{"formula": "Ga2PN", "sg": "P-4m2", "case": "at 4 GPa", "xc": "PBE", "remark": "without LO-TO splitting", "ω_max(Γ) [1/cm]": 494}
{"formula": "SnP3", "sg": "R-3m", "case": "+3% uniaxial strain along [0001]", "xc": "PET-OMat-S (machine-learned potential)", "remark": "without LO-TO splitting", "ω_max(Γ) [1/cm]": 399}
{"formula": "GeSiO4", "sg": "Cmmm", "xc": "PBEsol", "remark": "without LO-TO splitting", "ω_max(Γ) [1/cm]": 871}
{"formula": "tetragonal NbTiCN", "sg": "P4/mmm, no. 123", "xc": "PBEsol", "remark": "without LO-TO splitting", "ω_max(Γ) [1/cm]": 610}
{"formula": "trigonal copper gallium aluminum oxide (Cu2GaAlO4)", "sg": "P-3m1, no. 164", "xc": "r2SCAN", "remark": "without LO-TO splitting", "ω_max(Γ) [1/cm]": 795}
{"formula": "trigonal indium gallium antimonide (InGaSb2)", "sg": "P3m1, no. 156", "xc": "PET-OMat-S (machine-learned potential)", "remark": "without LO-TO splitting", "ω_max(Γ) [1/cm]": 190}
{"formula": "rhombohedral Pb5C4Ge", "sg": "R3m, no. 160", "xc": "PET-OMAD-S (machine-learned potential)", "remark": "without LO-TO splitting", "ω_max(Γ) [1/cm]": 521}
{"formula": "rock-salt InN", "sg": "Fm-3m", "experiment": "InN (F-43m): highest zone-centre phonon 457 cm⁻¹ (film, Raman scattering)", "xc": "GFN1-xTB (tight binding)", "remark": "without LO-TO splitting", "ω_max(Γ) [1/cm]": 256}
{"formula": "lonsdaleite Si", "case": "+1% uniaxial deformation along [1-100]", "experiment": "unstrained Si (4-layer polytype, P63/mmc): highest zone-centre phonon 516 cm⁻¹ (powder, Raman at room temperature)", "xc": "LDA", "remark": "without LO-TO splitting", "ω_max(Γ) [1/cm]": 513}
{"formula": "Ga4NAs2Sb", "sg": "Pmm2", "xc": "PET-OMAD-S (machine-learned potential)", "remark": "without LO-TO splitting", "ω_max(Γ) [1/cm]": 414}
{"formula": "tetragonal Li3PS4", "sg": "I-42m, no. 121", "case": "pressurized to 2.5 GPa", "xc": "PBE", "remark": "without LO-TO splitting", "ω_max(Γ) [1/cm]": 531}
{"formula": "rhombohedral Al2Ga3As4Sb", "sg": "R3m, no. 160", "xc": "GFN1-xTB (tight binding)", "remark": "without LO-TO splitting", "ω_max(Γ) [1/cm]": 339}
{"formula": "tetragonal magnesium cadmium tungsten telluride (Mg2CdWTe6)", "sg": "I4/m, no. 87", "xc": "PET-OMAD-S (machine-learned potential)", "remark": "without LO-TO splitting", "ω_max(Γ) [1/cm]": 185}
{"formula": "cubic NbAg7 intermetallic", "sg": "Im-3m, no. 229", "xc": "PET-MAD-S 1.6 (machine-learned potential)", "remark": "without LO-TO splitting", "ω_max(Γ) [1/cm]": 182}
{"formula": "rhombohedral SiGe", "sg": "R-3m, no. 166", "experiment": "Si0.5Ge0.5 (diamond-type random alloy, Fd-3m): highest zone-centre phonon 490 cm⁻¹ (film, 300 K, Raman scattering)", "xc": "LDA", "remark": "without LO-TO splitting", "ω_max(Γ) [1/cm]": 487}
{"formula": "monoclinic scandium indium gallium nitride (Sc2InGaN4)", "sg": "P2/m, no. 10", "xc": "PBEsol", "remark": "without LO-TO splitting", "ω_max(Γ) [1/cm]": 648}
{"formula": "cubic CdAg intermetallic", "sg": "Pm-3m, no. 221", "xc": "PET-OMat-S (machine-learned potential)", "remark": "without LO-TO splitting", "ω_max(Γ) [1/cm]": 122}
{"formula": "CdPbSeTe", "sg": "Pmm2", "xc": "PET-OMat-S+D3(BJ) (machine-learned potential)", "remark": "without LO-TO splitting", "ω_max(Γ) [1/cm]": 157}
{"formula": "BaCaTi2O6", "sg": "I-42m", "xc": "MACE-MPA-0 (machine-learned potential)", "remark": "without LO-TO splitting", "ω_max(Γ) [1/cm]": 760}
{"formula": "tetragonal ZrSiS", "sg": "P4/nmm, no. 129", "case": "+2.4% (001) biaxial strain", "experiment": "unstrained ZrSiS (tetragonal PbFCl-type, P4/nmm): highest zone-centre phonon 347 cm⁻¹ (single crystal, 300 K, Raman spectroscopy)", "xc": "PBEsol", "remark": "without LO-TO splitting", "ω_max(Γ) [1/cm]": 345}
{"formula": "tetragonal MnFePtPd intermetallic", "sg": "P4mm, no. 99", "xc": "MACE-MPA-0 (machine-learned potential)", "remark": "not the ground state; without LO-TO splitting", "ω_max(Γ) [1/cm]": 224}
{"formula": "Ta2Nb3N5", "sg": "R-3m", "xc": "PET-MAD-S 1.6 (machine-learned potential)", "remark": "without LO-TO splitting", "ω_max(Γ) [1/cm]": 560}
{"formula": "trigonal scandium indium gallium oxide (ScInGa2O6)", "sg": "P-3m1, no. 164", "xc": "MACE-MPA-0+D3(BJ) (machine-learned potential)", "remark": "without LO-TO splitting", "ω_max(Γ) [1/cm]": 653}
{"formula": "Sc5TiN6", "sg": "P-3m1", "xc": "PET-OMat-S (machine-learned potential)", "remark": "without LO-TO splitting", "ω_max(Γ) [1/cm]": 627}
{"formula": "monoclinic gallium aluminum phosphide (GaAlP2)", "sg": "Cm, no. 8", "case": "(001) in-plane biaxial strain of +1.6%, no out-of-plane cell relaxation", "xc": "PBEsol", "remark": "without LO-TO splitting", "ω_max(Γ) [1/cm]": 419}
{"formula": "Ti4Si3Ge", "sg": "Pmmm", "xc": "PET-OMat-S (machine-learned potential)", "remark": "without LO-TO splitting", "ω_max(Γ) [1/cm]": 366}
{"formula": "hexagonal barium silicide (BaSi2)", "sg": "P6/mmm, no. 191", "case": "pressurized to 2 GPa", "experiment": "BaSi2 (orthorhombic, Pnma): highest zone-centre phonon 486 cm⁻¹ (film, Raman microscopy)", "xc": "SevenNet-0 (machine-learned potential)", "remark": "without LO-TO splitting", "ω_max(Γ) [1/cm]": 264}
{"formula": "HfTiB4", "sg": "P6/mmm", "case": "+2.4% uniaxial strain along [0001]", "xc": "MACE-MPA-0 (machine-learned potential)", "remark": "without LO-TO splitting", "ω_max(Γ) [1/cm]": 789}
{"formula": "alpha-Co", "sg": "P6_3/mmc, no. 194", "xc": "SevenNet-0 (machine-learned potential)", "remark": "without LO-TO splitting", "ω_max(Γ) [1/cm]": 266}
{"formula": "ZB InAs", "case": "-2% (001) biaxial strain", "experiment": "unstrained InAs (F-43m): highest zone-centre phonon 221.8 cm⁻¹ (polycrystal, 295 K, micro-Raman)", "xc": "GFN1-xTB (tight binding)", "remark": "without LO-TO splitting", "ω_max(Γ) [1/cm]": 235}
{"formula": "2H-MoTe2", "case": "-2% (0001) biaxial strain", "experiment": "unstrained MoTe2 (P63/mmc): highest zone-centre phonon 290 cm⁻¹ (micro-Raman)", "xc": "LDA", "remark": "without LO-TO splitting", "ω_max(Γ) [1/cm]": 295}
{"formula": "rhombohedral zinc platinum fluoride (ZnPtF6)", "sg": "R-3, no. 148", "xc": "PBE", "remark": "without LO-TO splitting", "ω_max(Γ) [1/cm]": 583}